Simulation summary

Ba2TiRuO6 in P4/mmm, ε_biax = -1% in the (001) plane by PBEsol → volume 12.4 Å³/atom
HfTi2SiO8 in Pm, uniaxially strained by +1.5% along [010] by LDA → volume 10.1 Å³/atom
Hf2ZrSn3N8 in P1 by MACE-MPA-0 (machine-learned potential) → volume 15.5 Å³/atom
TaSi4C5 in R3m by PET-OMat-S (machine-learned potential) → volume 11.2 Å³/atom
KBiRu2O6 in Imm2 by SevenNet-l3i5 (machine-learned potential) → volume 12.5 Å³/atom
SiO2 in Pna21 by PET-MAD-S 1.6 (machine-learned potential) → volume 14.6 Å³/atom; vs expt.: SiO2 (P3221): volume = 12.57 Å³/atom (diffraction)
TaP4 in P4/mmm by PBEsol → volume 16.3 Å³/atom
Ag2CuAl9 in P4/mmm by PBEsol → volume 15.9 Å³/atom